According to HSE06@PBE, AlSb [F-43m] has a theoretical Eg (direct) of 2.136 eV. In the lab, AlSb (F-43m) shows a smallest direct gap of 2.22 eV (300 K). At the HSE06@PBE level, a (110)-oriented surface of c-boron nitride (9.0-Å-thick slab) shows an ionization energy of 7.59 eV. At the PBE level, orthorhombic ordered PbS₀.₂Se₀.₈ [No. 71] (remark: doubtful) shows an average electron effective mass of 0.14 m_0. According to PET-MAD-S 1.6 (machine-learned potential), substitutional P on the Te site (P(Te)) in trigonal Pb3 S1 Se1 Te1 [No. 156] (1/4 substitution) has a substitution energy of 1.22 eV. At the PBEsol level, substitutional Sn on the Sb site (Sn(Sb)) in rock-salt yttrium antimonide (Sn doping level: 25%) shows a lattice parameter a of 6.121 Å, a mean dopant–neighbour distance over the 6 closest atoms of 3.061 Å and a relative change in mean atomic volume of 0.151 %. According to LDA, a neutral vacant Nb site (Va(Nb)) in a sheet of Nb1 S4 W1 (simulation box of 36 atoms) (remark: doubtful) has a D(E) averaged from about 0.4 eV below to about 0.4 eV above EF of 0.510 states/eV per atom. According to PBEsol, the (001) surface of rock-salt HfN [Fm-3m] (9.0 Å film) has an E_surf of 1.80 J/m2. According to WC, a (100)-oriented surface of orthorhombic Pd1 S1 Se1 [No. 29] (5.8-Å-thick slab) has a theoretical E_gap of 0.72 eV. In the lab, bulk Pd1 S1 Se1 (alloy, Pbca) shows a band gap of 0.65 eV. At the r2SCAN+SOC level, the (101) surface of RbAu4In2 [I4/mcm] (12.1 Å film) (remark: doubtful: it includes the strain energy of another functional's geometry) shows an E_surf of 0.62 J/m2. At the PET-OMAD-S (machine-learned potential) level, cubic double perovskite Ba₂CaMoO₆ shows a V/N of 14.5 Å³ per atom. In experiments on Ba2CaMoO6 (Fm-3m), the volume is 14.71 Å³/atom (diffraction). According to PBEsol, a neutral interstitial C atom (Cᵢ) in rhombohedral Au1 Pd1 [No. 166] (in-plane biaxial strain of +0.75%, (0001) orientation (pseudocubic {111}), 32-atom simulation cell, Pd-rich growth conditions) (remark: doubtful) has a ΔEf of 1.96 eV. According to r2SCAN+D3(BJ), a (112̄0)-oriented surface of rhombohedral As2 Ga2 In3 P3 [No. 160] (8.2-Å-thick slab) has an electron affinity of 3.89 eV.